Task: estimate the PBEsol, harmonic result for orthorhombic Co₂UPa [P222₁].
Answer: lowest Γ-point optical phonon frequency (PBEsol, negative if imaginary) 45 1/cm, PBEsol maximum zone-center phonon frequency without the nonanalytic term 233 1/cm, min ω_ph(q) over cell-doubling q (PBEsol, < 0 if imaginary) 33 1/cm, PBEsol frequency of the most unstable phonon mode (negative, or 0 if no mode is unstable) 0 1/cm, upper edge of the PBEsol phonon spectrum 235 1/cm and average phonon frequency (PBEsol) 136 1/cm

Task: estimate the PBEsol, harmonic result for tetragonal Co₂SmC₂ [I4/mmm].
Answer: lowest Γ-point optical phonon frequency (PBEsol, negative if imaginary) 100 1/cm, PBEsol maximum zone-center phonon frequency without the nonanalytic term 635 1/cm, min ω_ph(q) over cell-doubling q (PBEsol, < 0 if imaginary) 43 1/cm, PBEsol frequency of the most unstable phonon mode (negative, or 0 if no mode is unstable) 0 1/cm, upper edge of the PBEsol phonon spectrum 635 1/cm and average phonon frequency (PBEsol) 335 1/cm

Task: estimate the r²SCAN result for tetragonal YB₂C₂ [P4/mbm].
Answer: minimum plasma energy over polarizations 5.19 eV, solar absorption efficiency of a flat surface 48 %, plasmonic quality factor −ε_1/ε_2 at 633 nm 0.03, spectral reflectance at 633 nm 43 %, light transmittance τ_v of a layer of thickness 10 nm under daylight illumination 65 % and reflectivity difference ΔR between polarisations at λ = 633 nm 22 points

Q: What does HSE06 give for orthorhombic vanadium pentoxide [Cmcm]?
A: The theoretical bandgap is 0.87 eV.
When V2O5 (orthorhombic, Pmmn) is measured, the optical gap is 2.2 eV (single crystal, optical absorption edge).

Task: estimate the evGW0 from r2SCAN result for Ge2ICl3 [Cm].
Answer: minimum direct band gap (evGW0) 2.75 eV

Q: What does r²SCAN give for Sr2GaSiC6 [P-6m2]?
A: The magnetization M is 0.00 μ_B/atom.

Q: What does r2SCAN+rVV10 give for NaAlSiO4 [P1] (no spin)?
A: The crystal density is 2.46 g/cm3 and the atomisation energy per atom is 5.99 eV/atom.
Measurements on NaAlSiO4 (carnegieite (triclinic)) find a density of 2.51 g/cm³.

Q: What does r²SCAN give for BiSbTe2S [R3m]?
A: The electron density-of-states effective mass is 0.12 m_e, the r2SCAN conduction-band effective mass in the lightest direction is 0.12 m_e, the m_e* (r2SCAN, heaviest direction) is 0.16 m_e, the splitting between the lowest and next conduction bands at the conduction band minimum is 0.54 eV, the valence-band DOS effective mass is 0.14 m_e and the hole effective mass in the lightest direction is 0.15 m_e.

Q: What does r²SCAN give for Ba3In2Ge2 [Immm]?
A: The ΔH_f is -0.66 eV/atom.

Task: estimate the HSE06 result for SnS2 [I-42d].
Answer: theoretical minimum direct band gap 2.79 eV
In the lab, SnS2 (CdI2 type, P-3m1) shows a smallest direct gap of 2.88 eV (single crystal, forbidden direct transitions, optical absorption).

Task: estimate the r²SCAN result for tetragonal Al₂Pt₂Sr [P4/nmm].
Answer: volume per atom 19.8 Å³ per atom

Q: What does r2SCAN+rVV10 with independent particles and HSE06's gap, at 589 nm give for tetragonal silicon diselenide [I4̄2d] (gap: HSE06, wavelength: 589, thickness: 500)?
A: The refractive index at 589 nm (for photon energies below the direct gap) is 2.64 and the refractive-index anisotropy Δn at 589 nm (when below the direct energy gap) is 0.086.

Q: What does r2SCAN+rVV10 give for monoclinic LiKP₂O₆ [P2₁/c]?
A: The ΔH_f is -2.48 eV/atom.

Task: estimate the HSE06 result for tetragonal InRbBr₂ [P4/nmm].
Answer: theoretical minimum direct band gap 2.59 eV

Task: estimate the r²SCAN result for orthorhombic In₃PtNi₂ [Cmmm].
Answer: theoretical bandgap 0.00 eV

Q: What does linear response in PBEsol give for rhombohedral SnPb₄In₂ [R3̄m]?
A: The λ_ep is 1.31.

Task: estimate the r²SCAN result for triclinic Ba₂N₃ [P1̄] (wavelength: 633, thickness: 10).
Answer: CIELAB b* 22, metric chroma (C*) 22, solar absorption efficiency of a flat surface 43 %, light transmittance τ_v of a layer of thickness 10 nm under daylight illumination 78 %, bandwidth of hyperbolic dispersion 1.07 eV and reflectivity difference ΔR between polarisations at λ = 633 nm 65 points

Q: What does r²SCAN give for rhombohedral K₃SbSe₃S [R3c]?
A: The magnetization M is 0.00 μ_B/atom.

Q: What does r2SCAN+rVV10 give for BaCaSn [Pnma]?
A: The ΔH_f is -0.84 eV/atom.

Q: What does r2SCAN+rVV10, at 0 K, by one route give for monoclinic tin selenohypodiphosphate [Pc]?
A: The P_s is 27.8 μC/cm2.

Q: What does HSE06 give for monoclinic AuLi₅N₂ [C2/m]?
A: The theoretical minimum direct band gap is 1.78 eV.

Q: What does r²SCAN give for trigonal La₃As₂Te [P3̄m1]?
A: The lowest principal value of ρ_e-ph at 300 K from the r2SCAN functional is 20.73 μΩ-cm, the resistivity anisotropy ρ_max/ρ_min (r2SCAN) is 2.51, the r2SCAN electron-phonon resistivity at 77 K in the Ziman approximation is 4.50 μΩ-cm, the r2SCAN phonon-limited TCR at 300 K is 0.35 % per K, the r2SCAN Drude scattering time τ at 300 K is 21.0 fs and the r2SCAN plasma frequency is 3.00 eV.

Q: What does an optimally tuned hybrid give for rhombohedral nitrosonium hexafluorophosphate [R3]?
A: The theoretical bandgap is 7.95 eV.

Q: What does rev-vdW-DF2 give for trigonal ordered AlI₁.₅Br₁.₅ [P31m]?
A: The volume per atom is 31.8 Å³ per atom.

Q: What does r²SCAN give for hexagonal Nb₃Ba₄KS₁₂ [P6₃]?
A: The magnetization M is 0.00 μ_B/atom.

Q: What does r2SCAN+rVV10 give for tetragonal CuCsF₄ [I4/mcm] (remark: without LO-TO splitting)?
A: The highest phonon wavenumber at q = 0 (without LO–TO splitting) is 679 1/cm.

Task: estimate the r²SCAN result for tetragonal PbCsClF₂ [I4mm].
Answer: electronic contribution to the dielectric constant 3.11

Task: estimate the r2SCAN with independent particles and HSE06's gap, at 228 nm result for tetragonal VCs₂OF₅ [I4mm] (gap: HSE06, wavelength: 228, thickness: 500).
Answer: index of refraction n for 228 nm light 1.92 and birefringence at 228 nm 0.374

Q: What does r²SCAN give for tetragonal lithium hydroxide [I4₁/acd]?
A: The volume per atom is 7.6 Å³ per atom.
As measured, LiOH (P4/nmm) has a volume of 9.08 Å³/atom (diffraction).

Task: estimate the r2SCAN+rVV10 result for orthorhombic ytterbium(II) bromide [Pbcn].
Answer: crystal density 5.81 g/cm3, energy above the lowest-energy combination of other phases 15 meV atom⁻¹ and atomisation energy per atom 3.90 eV/atom

Q: What does HSE06 give for orthorhombic Ta₃Sr₂KO₁₀ [Amm2]?
A: The theoretical bandgap is 3.57 eV.

Q: What does HSE06 give for monoclinic Hg₃SiF₆ [C2/m]?
A: The theoretical minimum direct band gap is 3.12 eV.